Calculated properties

We ran PBE+MBD on Si2Te3I2 (P-1) (scheme: MBD, parts: molecules) and found that its atomic volume (PBE+MBD) is 38.08 A^3/atom and its PBE+MBD lattice energy is 161.8 kJ mol⁻¹.

When diselenium dibromide (Aea2) (scheme: MBD, parts: molecules) is calculated with PBE+MBD, the atomic volume (PBE+MBD) is 31.60 A^3/atom and the PBE+MBD lattice energy is 60.9 kJ mol⁻¹. Measurements on it find a volume of 31.48 Å³/atom (diffraction).